DFT results

NbN in #109; DFT (r2SCAN); C$_{33}$ 646.2 GPa; C$_{44}$ 221.1 GPa; ν$_{VRH}$ 0.203; v$_{L}$ (polycrystal) 8.978 km s⁻¹; polycrystalline transverse sound velocity 5.478 km s⁻¹; θ$_{D}$ from elastic constants 813.1 K; vs experimental value: NbN (hexagonal epsilon-NbN, P63/mmc): Poisson's ratio = 0.272 (ceramic, 300 K, ultrasonic interferometry), longitudinal speed of sound = 8.77 km/s (ceramic, 300 K, ultrasonic interferometry), transverse speed of sound = 4.91 km/s (ceramic, 300 K, ultrasonic interferometry), Debye temperature = 738 K (ceramic, 300 K, from elastic constants, ultrasonic interferometry)
Na2TaNbO6 in R3; DFT (PBEsol); C$_{33}$ 220.7 GPa; C$_{44}$ 51.85 GPa; ν$_{VRH}$ 0.279; v$_{L}$ (polycrystal) 6.100 km s⁻¹; polycrystalline transverse sound velocity 3.376 km s⁻¹; θ$_{D}$ from elastic constants 490.7 K
3R-WSe$_{2}$; rev-vdW-DF2; C$_{33}$ 44.61 GPa; C$_{44}$ 15.63 GPa
InAl2P3 in I-4m2; DFT (LDA); C$_{33}$ 117.2 GPa; C$_{44}$ 54.46 GPa
wurtzite AlN in P63mc; DFT (PBE); C$_{33}$ 355.3 GPa; C$_{44}$ 112.2 GPa; ν$_{VRH}$ 0.241; empirical Vickers hardness estimate 18.34 GPa; v$_{L}$ (polycrystal) 10.55 km s⁻¹; polycrystalline transverse sound velocity 6.159 km s⁻¹; vs experimental value: C33 = 390 GPa (wurtzite, 300 K), C44 = 118 GPa (hexagonal, single crystal, 298 K), Poisson's ratio = 0.25 (ceramic, hot-pressed), microindentation hardness = 12 GPa (hexagonal), longitudinal speed of sound = 10127 m/s (wurtzite), transverse speed of sound = 6.4 km/s (from the single-crystal elastic constants)
Cd$_{3}$S$_{2}$Se in #156; DFT (PBE); C$_{33}$ 82.98 GPa; C$_{44}$ 14.00 GPa; ν$_{VRH}$ 0.354; v$_{L}$ (polycrystal) 3.852 km s⁻¹; polycrystalline transverse sound velocity 1.831 km s⁻¹; θ$_{D}$ from elastic constants 203.7 K
GeSSe in P-3m1; PBE+D3(BJ); C$_{33}$ 33.97 GPa; C$_{44}$ 10.59 GPa; ν$_{VRH}$ 0.275
V$_{4}$C$_{3}$Si in #194; DFT (PBEsol); C$_{33}$ 425.9 GPa; C$_{44}$ 197.8 GPa; ν$_{VRH}$ 0.242; v$_{L}$ (polycrystal) 9.179 km s⁻¹; polycrystalline transverse sound velocity 5.358 km s⁻¹; θ$_{D}$ from elastic constants 823.9 K
ordered CdS$_{0.5}$Se$_{0.5}$ in #156; DFT (r2SCAN); C$_{33}$ 87.93 GPa; C$_{44}$ 13.36 GPa; ν$_{VRH}$ 0.370; v$_{L}$ (polycrystal) 3.855 km s⁻¹; polycrystalline transverse sound velocity 1.750 km s⁻¹; θ$_{D}$ from elastic constants 195.2 K
GeSi$_{2}$ in #164; DFT (PBE); C$_{33}$ 170.4 GPa; C$_{44}$ 51.72 GPa
Ga$_{2}$AlAs$_{3}$ in #156; PBEsol+D3(BJ); C$_{33}$ 147.3 GPa; C$_{44}$ 37.07 GPa
In$_{3}$Al$_{3}$PAs$_{5}$ in #156; DFT (r2SCAN); C$_{33}$ 136.3 GPa; C$_{44}$ 31.62 GPa; ν$_{VRH}$ 0.273; empirical Vickers hardness estimate 5.495 GPa; v$_{L}$ (polycrystal) 5.050 km s⁻¹; polycrystalline transverse sound velocity 2.820 km s⁻¹